DFT results

Calculations on Al2ScLaO6 [P4/mmm] (+0.75% shear deformation between [100] and [001]) with B3LYP yield a calculated bandgap of 3.74 eV.
Calculations on Ge4Zn2O4Br3Cl [P1] (under an applied pressure of 2 GPa) with evGW0@r2SCAN yield a calculated bandgap of 3.49 eV.
Calculations on ZrTiN2 [C2] with mBEEF yield a calculated bandgap of 0.00 eV.
Calculations on NaHCl2 [Pnnm] (+1.5% uniaxial strain along [010]) with DFT-HSE06 yield a calculated bandgap of 6.86 eV.
Calculations on PdCo4 [R-3m] (spin-unpolarized) with optB88-vdW yield a calculated bandgap of 0.00 eV.
With HSE06+D3, we obtain for C8O4S2 [Pnnm] (on the lattice of C8O4Se2) (remark: doubtful: it relaxed to a cell whose proportions differ from the given one's by over 8%) a calculated bandgap of 2.40 eV.
With DFT-PBEsol, we obtain for Eu2PBr [R-3m] (uniaxially strained by +2% along [11-20]) a calculated bandgap of 0.00 eV.
Calculations on Zr2BiKO6 [R3] with DFT-HSE06 yield a calculated bandgap of 4.92 eV.
Calculations on Ge2SeTe [P21/m] (+1.12% shear strain between [100] and [010]) with GW (G0W0@PBE) (remark: doubtful: the step to a band edge, which was taken from another method's bands, may not hold here) yield a calculated bandgap of 0.39 eV.
With SOGGA, we obtain for Hg4ZnSe2Te3 [I-4m2] (-0.5% (001) biaxial strain) a calculated bandgap of 0.00 eV.
With WC, we obtain for NbScMg2O6 [Fm-3m] a calculated bandgap of 1.19 eV.
Calculations on VNb2TaN4 [Pmm2] (+1% (001) biaxial strain) with optB88-vdW yield a calculated bandgap of 0.00 eV.
With DFT-HSE06, we obtain for MnPSe4 [C2/m] a calculated bandgap of 0.00 eV.
With HSE06+D3(BJ), we obtain for C2H6Hg2O6S2 [C2/c] a calculated bandgap of 4.33 eV.
With r2SCAN+D3(BJ), we obtain for MgSnN2 (magnesium tin nitride) [R-3m] a calculated bandgap of 2.60 eV. As measured, MgSnN2 (alloy, Fm-3m) has a band gap of 2.3 eV.
With DFT-PBEsol, we obtain for BaTi2O5 (barium dititanate) [Pnma] (+1.5% (100) biaxial strain) a calculated bandgap of 2.73 eV. Experimentally, BaTi2O5 (C2) has an optical gap of 3.4 eV (roughly, at an unstated temperature, from the optical absorption edge, on a single crystal).